wurtzite ZnO (P63mc)
functional: DFT-r2SCAN
remark: doubtful: it includes the strain energy of another functional's geometry
energy relative to the zinc blende structure: -9.66 meV/atom

alpha-TeO2 (P41212), -3.6% uniaxial strain along [110]
functional: WC
volume: 14 Å³/atom
measured: unstrained TeO2 (P41212): volume 14.70 Å³/atom (diffraction)

Pb3SSeTe (P3m1)
functional: PET-MAD-S 1.6 (machine-learned potential)
volume: 30 Å³/atom

cubic GeTiO3
functional: DFT-PBE
lowest optical phonon at the zone centre (negative if imaginary): -235.2 cm⁻¹
mean electronic relative permittivity: 9.654
long-wavelength refractive index (mean over directions): 3.107
birefringence (extraordinary less ordinary index): 0.000

PbRuO2S (P4/mmm, #123)
functional: WC
density of states within about 0.2 eV of the Fermi level: 0.704 states/eV per atom
spin polarisation near the Fermi level: 12.73 %

SrLaGaO4 (I4mm), -1.5% biaxial strain in the (100) plane
functional: DFT-r2SCAN
computed band gap: 3.8 eV

iron cobalt nickel boride (FeCo2NiB2) (Cm, #8)
functional: PET-OMat-S (machine-learned potential)
energy of formation: -0.3 eV/atom

titanium tin selenide (TiSn3Se8) (C2/m, #12)
functional: r2SCAN+D3(BJ)
lattice constant a: 25.29 Å
lattice constant b: 3.762 Å
lattice constant c: 6.587 Å
density: 5.671 g/cm³
mean distance to the nearest neighbour: 2.655 Å
β of the conventional cell: 104.6 °

ordered GaTe0.5Se0.5 (P-6m2, #187), uniaxially strained by -0.8% along [11-20]
functional: PBE+D3(BJ)
energy relative to the unstrained cell: 0.471 meV/atom
uniaxial stress, positive in tension: -0.610 GPa

HgZnSb (P4/nmm)
functional: DFT-PBE
elastic constant C11: 31.39 GPa
elastic constant C12: 35.29 GPa
elastic constant C13: 10.65 GPa
elastic constant C33: 22.85 GPa
elastic constant C44: 6.58 GPa

ZrSn2GeO8 (Cmm2, #35)
functional: SevenNet-0 (machine-learned potential)
bulk modulus: 183 GPa

tausonite (strontium titanium oxide)
functional: BLYP
volume: 13 Å³/atom
measured: volume 11.91 Å³/atom (diffraction)

B2 ScAl (Pm-3m, #221)
functional: DFT (LDA)
remark: doubtful
mean Fermi velocity: 4.382 10⁵ m/s

niobium vanadium oxide (NbVO4) (Cmmm, #65), uniaxially strained by +1.5% along [001]
functional: DFT-PBEsol
density of states within about 0.2 eV of the Fermi level: 0.622 states/eV per atom
spin polarisation near the Fermi level: 85.03 %
largest spin moment on one atom: 1.535 μB
energy relative to the unstrained cell: 2.033 meV/atom
uniaxial stress, positive in tension: 3.626 GPa

L21 CrFe2Al
functional: DFT-PBEsol
lattice constant a: 5.596 Å
density: 7.225 g/cm³
mean distance to the nearest neighbour: 2.423 Å
measured: a = 5.784 Å (powder, synchrotron XRD)

W2MoS5Se, sheet
functional: DFT-PBE
remark: doubtful
electron affinity: 3.8 eV